Formula & Space group & Case & Theory & Remark & Result & experiment \\
\hline
Tl2PdHgCl6 & C2/m & - & GGA-PBEsol & - & VRH shear modulus G 5.77 GPa; Young's modulus (Voigt–Reuss–Hill average) 15.32 GPa; polycrystalline Poisson's ratio ν (Hill average) 0.329; polycrystalline longitudinal sound velocity 2.016 km s⁻¹; transverse elastic wave velocity in the polycrystal 1.018 km s⁻¹ & - \\
Ga5Al3Sb8 & Amm2 & - & r²SCAN & - & unit cell dimension a 4.353 Å; lattice constant b 17.39 Å; cell parameter along the c axis 12.29 Å & - \\
Co3PtNi2 & - & (100)-oriented film, thickness ≈ 11 Å, indices referred to the ordered cell & r²SCAN & - & calculated energy gap 0.00 eV & - \\
Ca8Y(0 0 1) slab & I4/mmm & 10.9 Å thick film & HSE & - & calculated energy gap 0.00 eV & - \\
tetragonal barium metatitanate & - & Hf-for-Ti substitution (Hf_Ti), 12.5% Hf substitution & HSE & - & unit cell dimension a 3.986 Å; cell parameter along the c axis 4.089 Å; mean dopant–neighbour distance over the 6 closest atoms 2.076 Å; ΔV_atom/V_atom 1.085 % & - \\
As2SeSBr2 & Pm & - & r²SCAN+D3(BJ) & - & ΔH_mix relative to AsSBr (P21/m) and AsSeBr (P21/m) 2.576 meV per atom & - \\
K2NaSbO4 & I-4 & neutral K-site vacancy (V_K) (site 2 of 2), 32 atoms/cell & r²SCAN+D3(BJ) & - & total spin magnetic moment of the cell 1 μ_B; largest on-site spin moment 0.083 μ_B & - \\
LaAl3O6(0 0 1) slab & C2/c & 10.9 Å thick film & GGA-PBEsol & - & ionization energy 5.99 eV & - \\
RhPt5 & P4/mmm & (110) surface, 7.8 Å film & SCAN+rVV10 & - & workfunction 5.82 eV & - \\
Sn4GeSSe9 & Cm & atomically thin sheet, thickness of 2 layers & DFT-LDA & doubtful & EA 5.70 eV & - \\
Ru3Ir2Co & P-3m1 & (10-10) surface, 4.6 Å film & r²SCAN & - & workfunction 4.82 eV & - \\
CaCu2Al(10-10) slab & P6_3/mmc & 3.6 Å thick film & GGA-PBEsol & - & workfunction 3.07 eV & - \\
RbAgHgTe2 & C2/m & (100) surface, 6.9 Å film & r²SCAN+SOC & doubtful: it includes the strain energy of another functional's geometry & specific surface energy 0.15 J m-2 & - \\
Ca2Au2Zn & P4/mbm & - & PET-MAD-S 1.6 (machine-learned potential) & without LO-TO splitting & highest-frequency Γ mode without LO–TO splitting 234 cm-1 & - \\
La2Au2Al(1 0 1) slab & P4/mbm & 10.8 Å thick film & optB88-vdW & - & workfunction 2.44 eV & - \\
Ca2AgInSe4 & I-42m & - & HSE & - & elastic stiffness constant C44 8.24 GPa; polycrystalline Poisson's ratio ν (Hill average) 0.411; polycrystalline longitudinal sound velocity 3.446 km s⁻¹; transverse elastic wave velocity in the polycrystal 1.337 km s⁻¹; elastic Debye temperature θD 142.2 K & - \\
Pd5Au2Cu & I4/mmm & - & r²SCAN & - & unit cell dimension a 5.515 Å; cell parameter along the c axis 7.989 Å & - \\
Cu3Au-type Mn3Ge & - & Fe-for-Mn substitution (Fe_Mn), 1 in every 24 substituted & SevenNet-l3i5 (machine-learned potential) & - & substitutional energy -0.11 eV & - \\
BaAuSn & - & (100)-oriented film, ca. 10 Å thick, in the ordered crystal's own setting, outermost Sn sites occupied by Sb & GGA-PBEsol & - & density of electronic states g(E) within roughly 0.2 eV on either side of the Fermi level 0.478 states/eV per atom & - \\
Zr3NiCu2Al3(10-10) slab & P-62m & 16.9 Å thick film & GGA-PBEsol & - & workfunction 3.48 eV & - \\
Au3AgIn5(1 0 0) slab & I-4m2 & 9.2 Å thick film & r²SCAN & - & density of electronic states g(E) within roughly 0.2 eV on either side of the Fermi level 0.390 states/eV per atom & - \\
BaCa2Ti3F18 & Immm & - & r²SCAN & - & formation energy per atom -3.90 eV/atom & - \\
Cu6SbAsSe8 & Amm2 & - & mBEEF & - & density of electronic states g(E) within roughly 0.4 eV on either side of the Fermi level 0.511 states/eV per atom & - \\
NbSe2 & Cmcm & - & r²SCAN+D3(BJ) & - & average volume per atom 22.2 Å³/atom & NbSe2 (P-6m2): volume = 21.56 Å³/atom (diffraction) \\
FeZnSnO4 & Imma & neutral Ar interstitial, 28-atom cell & PBEsol+DMFT & - & largest lasting magnetic moment of any d shell in the paramagnetic regime 3.851 μ_B; largest instantaneous d-electron local moment 3.872 μ_B & - \\
Ba3Pt4Sn4 & I-42m & Ca substituting for Ba, 1 in 9 & HSE & - & density of electronic states g(E) within roughly 0.4 eV on either side of the Fermi level 0.509 states/eV per atom & - \\
Na2LiRh3S6 & R-3 & - & SOGGA & - & incompressibility 76 GPa & - \\
MgLaNi2As2 & C2/m & In-for-Mg substitution (In_Mg), 1 in every 4 substituted & r²SCAN & - & density of electronic states g(E) within roughly 0.4 eV on either side of the Fermi level 0.447 states/eV per atom & - \\
CdSiP2 & I-42d & - & DD-RSH-CAM & - & calculated energy gap 1.97 eV & band gap = 2.1 eV (chalcopyrite, 300 K) \\
Mn2Ga3 & P4/m & - & GGA-PBEsol & - & calculated energy gap 0.00 eV & - \\
Cr2O3 (chromium sesquioxide) & Immm & (0 1 0) face, 3.9 Å thick film & MACE-MPA-0 (machine-learned potential) & not the ground state & specific surface energy 1.05 J m-2 & - \\
Pb2SeTe & P4/mmm & P-for-Se substitution (P_Se) (site 1 of 2), 1 in every 6 substituted & GGA-PBEsol & doubtful & total spin magnetic moment of the cell 0.399 μ_B; largest on-site spin moment 0.112 μ_B & - \\